First-principles data

Formula	Space group	Case	Theory	Remark	Result	lab value
Ni3PdRu4Si4	Pm	neutral ruthenium monovacancy (site 1 of 4), relative to the pure elements, supercell of 24 atoms	SCAN	doubtful: it includes the strain energy of another functional's geometry	E_form 1.4 eV	-
HgP4	P2_1/c	-	DFT (r2SCAN)	-	enthalpy of formation 0.0 eV/atom	-
GeSe6Sn2	P-31m	2D sheet, 2 layers thick	PBE+D3(BJ)	-	electron affinity 5.4 eV	-
Si2Sn	I4_1/amd	(101) surface, 12.0 Å thick hydrogen-passivated film	DFT (PBE)	doubtful: it includes the strain energy of another functional's geometry	γ (relative to bulk and molecular H2) 0.175 J/m2	-
HfO2	Pbca	-	SevenNet-l3i5 (machine-learned potential)	-	volume per atom 12 Å^3/atom	volume 11.04 Å³/atom (diffraction)
CoNi2S4	Fddd	bismuth atom occupying a cobalt lattice site, 1/4 substitution	DFT (PBEsol)	-	lattice parameter a 9.450 Å; cell length b 9.450 Å; unit cell dimension c 9.575 Å; mean dopant-site bond length (CN = 4) 2.557 Å; volume change per atom 8.348 %	-
CsNa2BO3	Pmmn	(100) surface, 11.7 Å film	PBE+D3(BJ)	-	electron affinity 1.8 eV	-
In4Li5	P-3m1	-	DFT (PBEsol)	-	volume per atom 19 Å^3/atom	-
AuCuO4F2	C2	sheet, 2 layers	r2SCAN+D3(BJ)	-	electron affinity 6.1 eV	-
NiSi	-	(001)-oriented film, t ≈ 11 Å, outermost Si atoms replaced with Al	DFT (PBE)	-	electron work function 4.0 eV	-
CoFeNi2	Pmm2	-	DFT (PBE)	-	bulk modulus B_0 193 GPa	-
TiNbRu4Al2	R-3m	-	DFT (LDA)	doubtful	D(E) averaged from about 0.4 eV below to about 0.4 eV above E_F 0.466 states/eV per atom	-